DFT results

Hf3S2SeTe3 (space group R3) / rVV10 / a: 6.672 angstrom / c lattice constant: 19.30 angstrom / crystal density: 7.106 g/cc / average nearest-neighbor distance: 2.696 angstrom
Mg2Cd3S4Se (space group R3m), +1.5% biaxial strain in the (10-10) plane / GGA-PBEsol / computed smallest valence-to-conduction band gap at the same k-point: 0.965 eV
TiAl2Si (space group I-4m2) / MACE-MPA-0 (machine-learned potential) / volume: 15 A^3/atom
LiYI4 (space group C2/m) / LDA (remark: doubtful) / average electron effective mass: 1.07 m_0
Ba2SrPbSe4 (space group P2/m), +0.75% biaxial strain in the (001) plane / evGW0@r²SCAN / computed smallest valence-to-conduction band gap at the same k-point: 3.228 eV
InSnSb (space group P63mc), +2.4% uniaxial strain along [0001] / HSEsol+SOC / density of electronic states g(E) within roughly 0.2 eV on either side of the Fermi level: 0.347 states/eV per atom / E_strain: 2.897 meV/atom / applied uniaxial stress (σ > 0 for tension): 1.376 GPa
SrMgTaPt2 (space group I-4m2) / GGA-PBEsol / elastic constant C33: 148.1 GPa / elastic constant C44: 33.09 GPa / orientationally averaged unscreened plasma frequency: 2.623 eV / in-plane Drude plasma frequency: 2.737 eV / c-axis Drude plasma frequency: 2.380 eV / direction-averaged ρλ: 15.04 10⁻¹⁶ Ω m²
MnP-type PtGe (space group Pnma) / r²SCAN / a: 5.777 angstrom / b-axis length: 3.717 angstrom / c lattice constant: 6.114 angstrom / crystal density: 13.54 g/cc / average nearest-neighbor distance: 2.482 angstrom / smallest first-neighbour distance of germanium: 2.482 angstrom; vs measured: a = 5.732, b = 3.701, c = 6.088 Å (diffraction, on the paper's own axes)
Zn4SSeTe2 (space group Cm), -1.5% uniaxial strain along [010] / GGA-PBEsol / E_strain: 1.280 meV/atom / applied uniaxial stress (σ > 0 for tension): -1.135 GPa
RuPt (space group P4/mmm), +4.5% shear strain between [100] and [001] / GGA-PBEsol / density of electronic states g(E) within roughly 0.2 eV on either side of the Fermi level: 1.379 states/eV per atom / average electron speed at the Fermi level: 4.856 10⁵ m/s / E_strain: 19.60 meV/atom / tangential stress: 9.822 GPa
WMoPt4 (space group P4/mmm) / optB88-vdW (remark: without LO-TO splitting) / highest phonon wavenumber at q = 0 (without LO–TO splitting): 228 1/cm
C15 YIr2 (space group Fd-3m) / HSE06 / volume: 18 A^3/atom; vs measured: volume 17.58 Å³/atom (diffraction)
Sc3InAl2N6 (space group P-3m1) / PET-OMAD-S (machine-learned potential) / G_VRH: 127.8 GPa / isotropic Young's modulus in the Voigt–Reuss–Hill (VRH) scheme: 320.3 GPa / elastic constant C11: 412.7 GPa / elastic constant C12: 133.9 GPa / elastic constant C13: 102.1 GPa / elastic constant C33: 447.7 GPa
La2NiGa (space group P4/mmm) / GGA-PBEsol / formation energy from the elements: -0.4 eV per atom
Ti4InSnC2 (space group P-6m2) / GGA-PBEsol / intrinsic resistivity at 300 K: 17 μΩ-cm
Sr8IrRu3 (space group Pm-3m) / HSE06 / bulk modulus B: 35 GPa